First-principles data

[rVV10] hexagonal mercury(II) oxide: average volume per atom = 17 A^3/atom [lab value: HgO (Imm2): volume = 16.13 Å³/atom (diffraction)]